Simulation summary

Q: What does PBE give for a nanosheet of Bi₂Se₃?
A: The heat of formation is -0.4 eV atom⁻¹.

Task: estimate the PBE result for Zn₂Hg₂S₂TeSe (space group Pm, monoclinic) (biaxial ε_∥ = -0.5%, (001) plane).
Answer: longest S bond length in the first coordination shell 2.616 Å and lattice strain perpendicular to the (001) planes 0.461 %

Q: What does PBEsol give for beta-MoSi₂ (biaxial ε_∥ = +3.6%, (0001) plane)?
A: The lattice strain perpendicular to the (0001) planes is -1.965 %.

Task: estimate the PBE result for CdSnO₃ (space group R3c, rhombohedral) (remark: doubtful: it includes the strain energy of another functional's geometry).
Answer: heat of formation -1.4 eV atom⁻¹

Q: What does r2SCAN give for CsTlCl3 (space group Fm-3m) (-3% biaxial strain in the (001) plane, other dimensions held)?
A: The theoretical electronic band gap is 0.8 eV.
When unstrained CsTlCl3 (perovskite) is measured, the optical gap is 2.5 eV (approximate value).

Q: What does PET-OMAD-S+D3(BJ) (machine-learned potential) give for a nanosheet of ordered In₀.₅Ga₀.₅Te (remark: without LO-TO splitting)?
A: The highest optical phonon frequency at Γ is 248 1/cm.

Task: estimate the r2SCAN result for TaNb2N3 (space group P-6m2) (+3% biaxial strain in the (0001) plane).
Answer: lattice strain perpendicular to the (0001) planes -0.941 %

Task: estimate the PBE+D3 result for AsF₅ (space group I4/m, tetragonal) (biaxial ε_∥ = +1.6%, (001) plane) (remark: doubtful: it relaxed to a cell whose proportions differ from the given one's by over 8%).
Answer: V/N 13 Å^3/atom
In the lab, unstrained AsF5 (P63/mmc) shows a volume of 15.42 Å³/atom (diffraction).

Task: estimate the r2SCAN result for Rb₂NaSbCl₆ (space group Fm3̄m, cubic).
Answer: theoretical lowest direct bandgap 3.579 eV

Q: What does PET-OMAD-S (machine-learned potential) give for CsLiZnF4 (space group P4/mmm) (at 2 GPa)?
A: The V/N is 15 Å^3/atom.

Task: estimate the PBE result for NiSi (space group Pmmn, orthorhombic) (+3.6% uniaxial deformation along [010]).
Answer: a 2.936 Å, unit cell dimension b 3.390 Å, c-axis lattice parameter 4.714 Å, calculated density 6.143 g cm⁻³, mean NN distance 2.356 Å and minimum distance from Si to its nearest neighbors 2.356 Å
As measured, NiSi (Pmmn) has a = 3.027 Å (powder XRD, on the paper's own axes). As measured, unstrained NiSi (Pnma) has a density of 5.93 g/cm³.

Q: What does PET-OMat-S (machine-learned potential) give for ordered CdS₀.₅Se₀.₅ (space group P4̄m2, tetragonal)?
A: The V/N is 28 Å^3/atom.

Q: What does LDA give for ordered InP₀.₇₅As₀.₂₅ (space group Pmm2, orthorhombic)?
A: The theoretical electronic band gap is 0.3 eV.

Task: estimate the MACE-MPA-0 (machine-learned potential) result for CuAu-ordered GaSb₀.₅As₀.₅ (space group P4̄m2, tetragonal) (under biaxial strain of +1.6% in the (110) plane, other dimensions fixed) (remark: without LO-TO splitting).
Answer: highest optical phonon frequency at Γ 217 1/cm

Q: What does r2SCAN give for ordered Hf₀.₅Ti₀.₅N (space group C2/m, monoclinic) (biaxial ε_∥ = +1.6%, (001) plane)?
A: The V/N is 11 Å^3/atom.

Task: estimate the LDA result for a nanosheet of BiSbSe₃.
Answer: VBM depth below vacuum 5.6 eV

Q: What does MACE-MPA-0 (machine-learned potential) give for ordered KCl₀.₅Br₀.₅ (space group R3̄m, rhombohedral) (under biaxial strain of +1.6% in the (0001) plane, other dimensions fixed)?
A: The E_strained − E_unstrained is 2.123 meV per atom and the ⟨σ_∥⟩ (tension positive) is 0.589 GPa.

Task: estimate the LDA result for SnSi₂O₆ (space group C2, monoclinic) (-0.5% uniaxial deformation along [100]).
Answer: theoretical electronic band gap 3.1 eV

Task: estimate the HSE06 result for cubic perovskite SrCoO₃ (space group Pm3̄m, cubic) (biaxial ε_∥ = -0.8%, (001) plane).
Answer: largest on-site spin moment 2.046 Bohr magnetons
As measured, unstrained SrCoO3 (cubic perovskite, Pm-3m) has an ordered moment of 2.1 μB (polycrystal, for Co, electrochemical synthesis).

Task: estimate the PBEsol result for Sn₅CdO₆ (space group Cm, monoclinic).
Answer: effective mass of electrons 0.27 m_e

Q: What does LDA give for W₃Al₅ (space group P4/mmm, tetragonal)?
A: The electronic DOS in a window of about ±0.2 eV centered on the Fermi energy is 0.617 states/eV per atom.

Q: What does PBEsol give for ordered Si₀.₅Ge₀.₂₅Sn₀.₂₅ (space group Cm, monoclinic) (+1.8% shear deformation between [010] and [100])?
A: The mean NN distance is 2.433 Å, the minimum distance from Ge to its nearest neighbors is 2.393 Å and the longest Ge bond length in the first coordination shell is 2.649 Å.

Task: estimate the PBE+D3(BJ) result for VW₂NbS₈ (space group P3m1, trigonal) (under biaxial strain of +2.25% in the (0001) plane, other dimensions fixed) (remark: doubtful: the average over energy may be far from the value at the Fermi level itself, and can even change the other way).
Answer: electronic DOS in a window of about ±0.4 eV centered on the Fermi energy 0.309 states/eV per atom and spin polarization ratio near the Fermi energy -16.49 %

Q: What does PBE give for ScInSi₂O₇ (space group C2, monoclinic)?
A: The theoretical electronic band gap is 3.5 eV.